crystal & symmetry & case & measured & theory & remark & result \\
\hline
Zn2AsN3 & Imm2 & - & - & r2SCAN meta-GGA & - & calculated band-gap energy 0.69 eV \\
tetragonal TiHfSr$_{2}$O$_{6}$ & I4/m, #87 & - & - & r2SCAN+rVV10 & - & enthalpy of formation -3.61 eV per atom \\
BaCu2S2 & I4/mmm & - & - & r2SCAN meta-GGA & - & B$_{0}$ 72 GPa \\
hexagonal BaNaP & P-62m, #189 & - & - & HSE06 with spin-orbit coupling where it matters, at 300 K & - & electron density-of-states effective mass (HSE06) 0.38 m_e \\
alumotantite (aluminum tantalate) & - & temperature: 300 & AlTaO4 (C2/m): thermal conductivity 3.9 W/(m K) (polycrystal, 94.5% dense, 298 K, laser flash with DSC heat capacity) & r2SCAN meta-GGA & - & lattice thermal conductivity κ$_{L}$ in the c direction at 300 K from the phonon BTE with the r2SCAN functional 12.63 W m-1 K-1 \\
orthorhombic cadmium metatantalate (CdTa$_{2}$O$_{6}$) & Pnma, #62 & (100) surface plane & - & r2SCAN meta-GGA & perhaps lowered by a distortion & surface energy 1.12 J/m2 \\
orthorhombic NbTaZnO$_{6}$ & P2$_{1}$2$_{1}$2, #18 & - & - & HSE06 hybrid DFT & - & volume per atom 11.4 Å³ per atom \\
orthorhombic NaSi$_{3}$As$_{3}$ & Cmc2$_{1}$, #36 & - & - & r2SCAN+rVV10 & - & modulus of rigidity 22 GPa; modulus of elasticity in tension 55 GPa \\
TaSe3 & P21/m & - & - & HSE06 with spin-orbit coupling & - & energy gap E$_{g}$ from HSE06 with spin-orbit interaction 0.00 eV; E$_{inv}$ (HSE06, negative for inverted bands) -0.17 eV; HSE06 topologically non-trivial gap 0.00 eV \\
hexagonal HfSc$_{2}$B$_{6}$ & P6/mmm, #191 & - & - & r2SCAN meta-GGA & - & density ρ 6.15 g/cm³; energy above the convex hull of competing phases 5 meV/atom; atomization energy per atom 6.69 eV per atom; DOS at the Fermi level 0.24 per eV per atom \\
cubic SnNb$_{6}$As & F4$_{1}$32, #210 & - & - & DFT-LDA & - & density ρ 9.20 g/cm³; energy above the convex hull of competing phases 23 meV/atom; DOS at the Fermi level 0.87 per eV per atom \\
rhombohedral Al$_{15}$ZrTb$_{4}$ & R-3m, #166 & - & - & r2SCAN meta-GGA & - & r2SCAN plasma frequency 3.81 eV; ρ(300 K) for 8 nm × 8 nm wire from r2SCAN 43.4 μΩ-cm; Ziman resistivity ρ$_{e}$-ph at T = 77 K (r²SCAN) 2.69 μΩ-cm; r2SCAN Drude scattering time τ at 300 K 15.2 fs; phonon-limited temperature coefficient of resistivity α (r2SCAN, 300 K) 0.382 % per K; maximum-to-minimum directional resistivity ratio 1.13 \\